Computed values

Task: estimate the vdW-DF result for YCrO3 (Pnma) (-0.8% strain applied along the [100] axis) (remark: not the ground state).
Answer: hole effective mass mh* harmonically averaged over directions 2.429 m₀ and largest local magnetic moment (spin contribution) 2.736 μ_B
In the lab, unstrained YCrO3 (Pnma) shows an ordered moment of 2.96 μB (for Cr, 4.2 K).

Q: What does DFT-PBEsol give for CsCl-type RuGa (under biaxial strain of -0.75% in the (001) plane)?
A: The wavenumber of the lowest-lying optical phonon at the Brillouin zone centre (negative if imaginary) is 225.5 cm-1.

Q: What does DFT (r2SCAN) give for ScV2 (P6/mmm)?
A: The Debye characteristic temperature from elastic data is 419.1 K.

Q: What does LAK give for NbPtAg3Pd (P1)?
A: The density of states within about 0.4 eV of the Fermi energy is 0.570 states/eV per atom.

Q: What does PET-OMat-S (machine-learned potential) give for Fe7Co (Pmmm) (remark: without LO-TO splitting)?
A: The highest-frequency Γ mode without LO–TO splitting is 308 cm-1.

Task: estimate the PET-OMat-S (machine-learned potential) result for Nb2SB (P63/mmc).
Answer: ΔHf -0.86 eV atom⁻¹

Task: estimate the DFT (r2SCAN) result for Sc2Y2GaSb5 (R-3m).
Answer: ΔHf -0.90 eV atom⁻¹

Q: What does v2-sregTM give for NdBiSbO4Br (I4/mmm)?
A: The net magnetic moment μ is 0.37 μB/atom.

Task: estimate the GFN1-xTB (tight binding) result for InGaAlP3 (P3m1).
Answer: Hill shear modulus 32.76 GPa, modulus of elasticity (Hill average) 85.21 GPa, elastic stiffness constant C11 118.3 GPa, elastic stiffness constant C12 49.89 GPa, elastic stiffness constant C13 42.17 GPa and elastic stiffness constant C33 136.8 GPa

Task: estimate the DFT (r2SCAN) result for ordered Ga0.5Al0.5Sb (P-4m2) (ordering with P-4m2 symmetry, 67% of pairs unlike).
Answer: total energy minus that of the P-4m2 configuration in which 22% of pairs are unlike 2.400 meV atom⁻¹

Task: estimate the DFT (r2SCAN) result for ordered In0.375Ga0.5Al0.125P (Pm).
Answer: ΔHf -0.45 eV atom⁻¹

Task: estimate the DFT-PBEsol result for hcp Hf (P63/mmc).
Answer: cell volume per atom 21.5 Å³/atom
When Hf (P63/mmc) is measured, the volume is 22.38 Å³/atom (diffraction).

Q: What does DFT (LDA) give for VSn4 (I-42m) (remark: doubtful)?
A: The largest local magnetic moment (spin contribution) is 1.254 μ_B.

Q: What does DFT-PBEsol give for ZnIn2SnN4 (Pm)?
A: The cell volume per atom is 14.5 Å³/atom.

Q: What does PET-MAD-S 1.6 (machine-learned potential) give for Sn4Ge2Se3Te3 (P2/m) (under biaxial strain of -0.5% in the (001) plane)?
A: The cell volume per atom is 27.9 Å³/atom.

Task: estimate the hybrid DFT (HSE06) result for Pb5MgSe3Te3 (P3m1) (-4.5% (11-20) biaxial strain, out-of-plane dimension fixed) (remark: doubtful: two programs disagree under PBEsol).
Answer: energy relative to the unstrained structure 48.09 meV atom⁻¹